DFT results

| compound | space group | case | theory | remark | volume [Å³/atom] | experiment |
|---|---|---|---|---|---|---|
| cubic PbZrO3 | Pm-3m | - | DFT (PBEsol) | - | 14.2 | PbZrO3 (Pbam): volume = 14.25 Å³/atom (300 K, diffraction) |
| Na4Cl3Br | I4/mmm | +1.5% biaxial strain in the (100) plane | MACE-MPA-0+D3(BJ) (machine-learned potential) | - | 23.4 | - |
| cubic indium digermanate | - | - | RPBE | - | 11.2 | In2Ge2O7 (C2/m): volume = 12.73 Å³/atom (300 K, diffraction) |
| Ti2SnBaO6 | #123 | - | MACE-MPA-0 (machine-learned potential) | - | 12.8 | - |
| Ca2Sn (dicalcium stannide) | #62 | - | DFT (PBE) | - | 32.0 | - |
| zinc-blende silver monochloride | - | under uniaxial strain of +3% in the [110] direction | RPBE | - | 30.1 | unstrained AgCl (Fm-3m): volume = 21.33 Å³/atom (diffraction) |
| WZrS4 | #187 | - | PBE+D3(BJ) | - | 19.3 | - |
| NbBiSr2O6 | #123 | - | DFT (PBE) | - | 16.1 | - |
| WSe3 (tungsten triselenide) | #191 | - | DFT (PBE) | - | 32.8 | - |
| TaTiSr2O6 | #123 | - | MACE-MPA-0 (machine-learned potential) | - | 12.9 | - |
| ZrHfSe4 | #115 | external pressure of 1 GPa | PET-OMAD-S (machine-learned potential) | - | 22.9 | - |
| B2 PtTi | - | - | CHGNet 0.3.0 (machine-learned potential) | - | 16.1 | volume = 16.26 Å³/atom (diffraction) |
| marcasite-type ruthenium diarsenide | #58 | under uniaxial strain of +0.5% in the [010] direction | DFT (PBEsol) | - | 16.6 | unstrained RuAs2 (Pnnm): volume = 16.61 Å³/atom (diffraction) |
| Mo3NbS8 | #44 | under uniaxial strain of -0.8% in the [100] direction | GFN1-xTB (tight binding) | - | 17.2 | - |
| WNb | #65 | external pressure of 12 GPa | optB88-vdW | - | 16.1 | - |
| Ga3AsSb2 | #119 | - | r2SCAN meta-GGA | - | 26.7 | - |
| Ni4GeSi3 | #146 | ε_biax = -1% in the (0001) plane | PET-OMat-S (machine-learned potential) | - | 11.8 | - |
| Ga3AlN4 | Cm | - | PET-OMat-S (machine-learned potential) | - | 11.5 | - |
| Sr2ZrHfO6 | Cm | - | DFT (PBEsol) | - | 14.0 | - |
| Mo3W5 | #3 | - | AM05 | - | 15.6 | - |
| anatase titanium(IV) oxide | #141 | - | r2SCAN meta-GGA | - | 11.4 | volume = 11.36 Å³/atom (diffraction) |
| FeNa6O4 | #186 | - | PBE+U | - | 14.8 | - |
| Pb2FeTaO6 (lead ferrotantalate) | #123 | ε_biax = +2.4% in the (001) plane | DFT (PBEsol) | not the ground state | 12.7 | - |
| Te (tellurium) | #12 | - | SevenNet-0 (machine-learned potential) | doubtful | 32.7 | Te (P3121): volume = 34.00 Å³/atom (diffraction) |
| Cd2TiSnO6 | R3 | -0.8% biaxial strain in the (0001) plane | PET-MAD-S 1.6 (machine-learned potential) | - | 12.3 | - |
| Co2Rb2Cs4O5 | #12 | - | PBE+U | - | 25.1 | - |
| AlGa2P3 | #21 | ε_biax = +1.5% in the (010) plane | GFN1-xTB (tight binding) | - | 22.4 | - |
| NiPd5Ge3 | #38 | ε_biax = -2.4% in the (001) plane | DFT (PBEsol) | - | 14.0 | - |
| Cr2Te3 | R-3 | - | PBE+D2 | - | 24.8 | Cr2Te3 (P-31c): volume = 24.27 Å³/atom (diffraction) |
| Al2InAs2Sb | #156 | - | r²SCAN+SOC | - | 26.7 | - |
| CuAu-type copper indium selenide | - | - | DFT (PBEsol) | - | 24.1 | CuInSe2 (I-42d): volume = 24.29 Å³/atom (diffraction) |
| SnGa2Co12Ir | #123 | - | DFT (PBE) | - | 11.9 | - |